According to PBE, cubic perovskite PbSnO3 (in the CaSnO3 lattice) (remark: without LO-TO splitting) has a highest zone-center phonon of 670 cm⁻¹. At the Tersoff (force field) level, SiGe in P3m1, no. 156 (uniaxially strained by +1.5% along [0001]) (remark: without LO-TO splitting) shows a highest zone-center phonon of 503 cm⁻¹. Experiment gives Si0.5Ge0.5 (diamond-type random alloy, Fd-3m) a highest zone-centre phonon of 490 cm⁻¹ (film, 300 K, Raman scattering). At the MACE-MPA-0 (machine-learned potential) level, TaWReAsP2 in Cm, no. 8 (remark: without LO-TO splitting) shows a highest zone-center phonon of 344 cm⁻¹. At the SevenNet-l3i5 (machine-learned potential) level, Sr2AsF in P4/mmm (remark: without LO-TO splitting) shows a highest zone-center phonon of 212 cm⁻¹. According to PBE, CuAu-ordered InGaSb2 in P-4m2 (remark: without LO-TO splitting) has a highest zone-center phonon of 188 cm⁻¹. At the PET-OMat-S (machine-learned potential) level, Ba2TiSnO6 in Fm-3m, no. 225 (under 6 GPa pressure) (remark: without LO-TO splitting) shows a highest zone-center phonon of 755 cm⁻¹. At the PBEsol level, LiAgCl2 in P4/mmm (remark: without LO-TO splitting) shows a highest zone-center phonon of 227 cm⁻¹. According to PET-OMat-S+D3(BJ) (machine-learned potential), Ga4TeSe3 in P3m1, no. 156 (remark: without LO-TO splitting) has a highest zone-center phonon of 292 cm⁻¹. At the r2SCAN level, PbSi3C2Ge2 in P3m1, no. 156 (remark: without LO-TO splitting) shows a highest zone-center phonon of 736 cm⁻¹. According to PBE, SnCSi6 in R3m, no. 160 (remark: without LO-TO splitting) has a highest zone-center phonon of 544 cm⁻¹. At the rigid-ion Morse (force field) level, Mg4Zn3O7 in R-3m, no. 166 (R-3m configuration, 43% heteroatomic pairs) (remark: without LO-TO splitting) shows a highest zone-center phonon of 722 cm⁻¹. At the PBE level, a two-dimensional structure of PtSe2 (remark: without LO-TO splitting) shows a highest zone-center phonon of 223 cm⁻¹. According to PBE+D3(BJ), HfZrSe4 in P-3m1, no. 164 (+2.25% biaxial (0001) strain at constant perpendicular cell length) (remark: without LO-TO splitting) has a highest zone-center phonon of 245 cm⁻¹. At the AM05 level, SnSi7 in P-43m, no. 215 (+1% biaxial (001) strain at constant perpendicular cell length) (remark: without LO-TO splitting) shows a highest zone-center phonon of 468 cm⁻¹. At the PET-OMAD-S+D3(BJ) (machine-learned potential) level, InGa3Se3S in P3m1, no. 156 (remark: without LO-TO splitting) shows a highest zone-center phonon of 321 cm⁻¹. According to LDA, Sb2AlP3 in P-3m1 (remark: without LO-TO splitting) has a highest zone-center phonon of 273 cm⁻¹. According to PBEsol, GaAl2B2As5 in Imm2, no. 44 (uniaxially strained by -2% along [100]) (remark: without LO-TO splitting) has a highest zone-center phonon of 613 cm⁻¹. According to SevenNet-0 (machine-learned potential), YInO3 in R32 (remark: without LO-TO splitting) has a highest zone-center phonon of 558 cm⁻¹. In experiments on YInO3 (P63cm), the highest zone-centre phonon is 611 cm⁻¹ (powder, 295 K, Raman). At the PBEsol level, Rb2PtI6 in Fm-3m, no. 225 (+3% biaxial (001) strain at constant perpendicular cell length) (remark: without LO-TO splitting) shows a highest zone-center phonon of 182 cm⁻¹. According to rev-vdW-DF2, ReSSe in P-6m2, no. 187 (remark: without LO-TO splitting) has a highest zone-center phonon of 341 cm⁻¹. At the PET-OMAD-S (machine-learned potential) level, ZrTa3Nb4N8 in P3m1, no. 156 (remark: without LO-TO splitting) shows a highest zone-center phonon of 659 cm⁻¹. At the PET-OMat-S (machine-learned potential) level, AgScV2O6 in P4/mmm, no. 123 (remark: without LO-TO splitting) shows a highest zone-center phonon of 803 cm⁻¹. At the PBE level, AgO in P21/c, no. 14 (+1.6% biaxial (001) strain at constant perpendicular cell length) (remark: without LO-TO splitting) shows a highest zone-center phonon of 521 cm⁻¹. According to PBE+D3(BJ), WMoSe4 in P-6m2, no. 187 (-2.25% uniaxial deformation along [0001], cell otherwise fixed) (remark: without LO-TO splitting) has a highest zone-center phonon of 351 cm⁻¹.